First-principles data

InSb2S4I (C2/m) by r2SCAN+rVV10 → mass density 5.00 g/cm³, formation energy ΔE_cp relative to the most competing phases 35 meV per atom, cohesive energy E_c 3.21 eV per atom
trigonal Lu₃H₄Br₂ (P-3m1) by r2SCAN+rVV10 → V/N 15.7 Å³/atom
MgAl2Se4 (R-3m) by HSE06+D3 → V/N 22.9 Å³/atom
rhombohedral Ba₂AsI (R-3m) by AMSET (r2SCAN's bands fitted to HSE06's, with spin-orbit coupling) → μ_e (n = 10¹⁹ cm⁻³, 300 K, AMSET) 61 cm²/Vs, Fröhlich scattering rate for electrons in the pristine material at 300 K 167.6 per ps, POP share of the total electron scattering rate at 300 K (pure crystal) 98 %
cubic Li₂MgTl (Fm-3m) by r²SCAN → magnetic moment per atom 0.00 μ_B/atom
chalcopyrite TlCuSe₂ by r2SCAN+rVV10 → mass density 7.00 g/cm³, formation energy ΔE_cp relative to the most competing phases 10 meV per atom, cohesive energy E_c 3.25 eV per atom, electronic DOS g(E_F) 0.02 per eV per atom; vs lab value: density 7.11 g/cm³ (chalcopyrite, low-temperature form)
Cu15Si4-type Li₁₅Ge₄ by r²SCAN → solar absorption efficiency of a flat surface 58 %, plasmonic figure of merit −ε′/ε″ at 555 nm 0.00, reflectance (555 nm) 44 %, visible light transmittance of a film 10 nm thick 32 %, polarised reflectance contrast ΔR at 555 nm 0 points, ω_p,mid/ω_p,max (principal values) 1
Li3NbS4 (Pm-3m) by r²SCAN → maximum atomic magnetic moment μ_max 0.27 μB, net magnetization 0.04 T, magnitude of the spin polarization at the Fermi level 53 %
Nb3Sb (Pm-3n) by phonons alone in r2SCAN, at 300 K → electronic mean free path ℓ at T = 300 K calculated with r²SCAN 5.1 nm
scheelite-type CaZnF₄ by r²SCAN → Fröhlich electron–LO-phonon coupling constant α for the conduction band 5.19, binding energy of the large electron polaron 228.4 meV, hole Fröhlich coupling constant α 27.18, ⟨ħω_LO⟩ 41 meV, high-frequency dielectric constant ε_∞ used in the polaron model 2.27, static dielectric constant used in the polaron calculation 12.3
monoclinic RbFeS₂ (C2/c) by r2SCAN+rVV10 → highest hole effective mass in any crystal direction 5.46 mₑ, separation ΔE between the top valence band and the next lower band at the hole band edge 0.31 eV, minimum CB to CB+1 separation ΔE_min around the CBM 0.05 eV, smallest energy separation to the next band among states near the valence band maximum 0.20 eV
orthorhombic CsCuO (Cmcm) by rev-vdW-DF2 → mass density 4.53 g/cm³, formation energy ΔE_cp relative to the most competing phases -46 meV per atom
rhombohedral Ca₃Zr₂Ta₂O₁₂ (R3) by HSE06 → theoretical E_g 5.04 eV
cubic Nb₆AuCd (Pm-3) by r²SCAN → formation energy 0.01 eV per atom
tetragonal La₂TlH₂ (I4/mmm) by anisotropic Eliashberg theory in r2SCAN → Tc within anisotropic Migdal-Eliashberg theory at the r2SCAN level 0.5 K
brannerite-type magnesium metavanadate by HSE06 → theoretical minimum vertical gap between the valence and conduction bands 4.07 eV
cubic mercury thiogallate (Fd-3m) by r²SCAN → magnetic moment per atom 0.00 μ_B/atom
tetragonal LaPtBC (P4/nmm) by PBE → mass density 9.65 g/cm³, formation energy ΔE_cp relative to the most competing phases 182 meV per atom, cohesive energy E_c 6.48 eV per atom, electronic DOS g(E_F) 0.18 per eV per atom
trigonal LaY₂SnPo₂ (P-3m1) by r2SCAN+rVV10 → theoretical E_g 0.00 eV
natrite (sodium carbonate) by HSE06 → ε_∞ 2.20, lowest zone-center optical phonon frequency -77 cm-1, top of the phonon spectrum at Γ with the LO–TO correction applied 1607 cm-1
hexagonal NaBeN (P-6m2), carriers: holes by a model fitted to full electron-phonon transport (PBEsol, on bands fitted to HSE06's, with spin-orbit coupling) → highest direction-averaged hole power factor (PF), modeled by a fit to full matrix elements 16 μW/(cm K²)
rhombohedral NbReO₆ (R3) by r²SCAN → magnetic moment per atom 0.00 μ_B/atom
NaAlSe2 (I4/mcm) by the Wannier-Mott model (on r2SCAN's masses and permittivity) → Wannier exciton Bohr radius a_X 12.7 Å, Wannier-Mott exciton binding energy 0.108 eV
tetragonal NaPdIn₂ (P4/mmm) by r²SCAN → V/N 22.0 Å³/atom
tetragonal YNb₂Si₂C (P4/mmm) by r2SCAN+rVV10 → V/N 16.9 Å³/atom
TaOCl2 (C2/m) by r2SCAN+D4 → mass density 5.46 g/cm³, formation energy ΔE_cp relative to the most competing phases -11 meV per atom
monoclinic cesium metaphosphate (P2₁/c) by r2SCAN+rVV10 → formation energy -2.50 eV per atom; vs lab value: formation enthalpy -1241 kJ/mol, or -2.573 eV/atom (298.15 K, National Bureau of Standards evaluation)
xenotime-type lutetium phosphate by r2SCAN+D4 → theoretical E_g 6.93 eV; vs lab value: optical gap 8.6 eV (host exciton creation energy)
tetragonal La₂BiO₄Br (P4mm) by r2SCAN, for one domain at 0 K → absolute c-axis piezoelectric strain coefficient d_33 7.7 pC/N
monoclinic barium disulfide (C2/c) by r2SCAN+rVV10 → V/N 29.2 Å³/atom; vs lab value: volume 29.04 Å³/atom (diffraction)
trigonal Al₂CF₂ (P-3m1) by HSE06 → theoretical minimum vertical gap between the valence and conduction bands 2.19 eV
monoclinic SrCu₂Sn₂ (C2/m) by r2SCAN, for the best-conducting or the mean polarisation → lowest plasmon excitation energy (polarization-averaged or polarized along the best-conducting direction) 12.57 eV